Simulation summary

[PBEsol ΔSCF, scaled to measurement] LaLuO3 [R3c, rhombohedral]: estimated lowest 4f→5d absorption energy of Ce³⁺ = 3.72 eV